CrSb3Se4S4 (C2/m) by mBEEF (remark: doubtful: it includes the strain energy of another functional's geometry) → ΔH_mix relative to CrSb3S8 (R-3m) and CrSb3Se8 (R-3m) 0.601 meV/atom
rutile CrO2 (P42/mnm), (100) surface, 11.0 Å film by MS2 → magnetic moment 0.7 Bohr magnetons per atom
WSSe (Pnnm), sheet, 2 layers by r²SCAN+D3(BJ) → computed band-gap energy 1.5 eV; vs lab value: WSSe (P3m1): optical gap = 1.89 eV (film, 1 layer, 4 K, reflectance contrast and photoluminescence)
CdMn2Br6, sheet by DFT-HSE06 → valence band maximum below the vacuum level 7.5 eV
Zr8C3N2 (C2/m), (110) face, t_film = 5.6 Å by DFT (LDA) → density of states within about 0.2 eV of the Fermi energy 1.095 states/eV per atom
Cs4HBr3 (Cmmm), neutral bromine vacancy (site 1 of 2), calculated in a cell of 32 atoms by DFT-r2SCAN → mean outward displacement of first-shell atoms from the defect site 0.067 Å, maximum change in position of a host atom 0.081 Å
CoPt3 (Pm-3m), Pd substituting for Co, 1 in 8 by MACE-MPA-0 (machine-learned potential) → substitution energy E_sub 0.0 eV
Ni2AuAgSn4 (C2/m) by PET-OMat-S (machine-learned potential) → lowest ω_opt(Γ) (< 0 if imaginary) 50.98 cm⁻¹
Nb2WTiO8 (Cmmm), (010) face, t_film = 6.9 Å by r²SCAN+rVV10 → surface energy σ 1.3 J m-2
LaScP (I4/mmm), (100) face, t_film = 8.3 Å by DFT-HSE06 (remark: doubtful: it includes the strain energy of another functional's geometry) → surface energy σ 1.0 J m-2
RbK2NbO4 (I-42m) by DFT-PBEsol (remark: without LO-TO splitting) → maximum zone-center phonon frequency (no LO-TO splitting) 800 cm⁻¹
Ti6MnP2 (P-62m), (10-10) surface, 11.7 Å film by DFT-r2SCAN (remark: doubtful: the reference from which the result counts may be unsound) → surface energy σ 1.7 J m-2
Cu2In2Sb (C2/m), (100) surface, 12.9 Å film by DFT-HSE06 (remark: doubtful: it includes the strain energy of another functional's geometry) → surface energy σ 0.5 J m-2
rhombohedral BiAlO3 (R3c), vanadium atom occupying an aluminum lattice site, 25% V-doped by PBEsol+DMFT → highest long-lived on-site d-electron moment in the paramagnetic (PM) phase 1.944 μB, maximum instantaneous local moment of a d shell 2.140 μB
spinel Mg2GeO4, iron atom occupying a magnesium lattice site, 1/16 substitution by rSCAN → net μ_spin per cell 4 μB, largest local magnetic moment (spin contribution) 3.618 μB
Sr2CuSi (R3m), neutral Si vacancy, 28-atom cell by DFT-r2SCAN → density of states within about 0.4 eV of the Fermi energy 0.623 states/eV per atom
MgCd2S2Se (Imm2), (100) face, t_film = 6.2 Å by DFT (LDA) → computed band-gap energy 1.8 eV
Ca3Co4Ga2 (C2/m), (001) surface, 7.7 Å film by DFT-HSE06 → computed band-gap energy 0.0 eV
Hf2Co3Ge, (10-10) film, about 9 Å thick (on the ordered crystal's own axes), with Ni for the outermost Co by DFT-PBEsol → mean NN distance 2.477 Å, z_max − z_min of the atomic positions 7.287 Å, substituent–host NN distance in the slab 2.399 Å
Ti4WIn3 (P4/mmm), neutral tungsten antisite on the titanium site (12-fold site), calculated in a cell of 32 atoms by DFT-HSE06 → density of states within about 0.4 eV of the Fermi energy 0.528 states/eV per atom
Y6As5Bi (C2/m), neutral interstitial hydrogen, calculated in a cell of 36 atoms by DFT-r2SCAN → density of states within about 0.4 eV of the Fermi energy 0.129 states/eV per atom
BaPdInSn2 (I4mm), (100) face, t_film = 4.8 Å by DFT-PBEsol → workfunction 3.7 eV
ScGa2N3 (Cmc21), (110) surface, 9.7 Å film by DFT-PBEsol → computed min. direct gap 2.274 eV
ordered inverse spinel Mg2TiO4, zirconium atom occupying a titanium lattice site, 1/4 substitution by AM05 (remark: doubtful: it includes the strain energy of another functional's geometry) → substitution energy E_sub -0.4 eV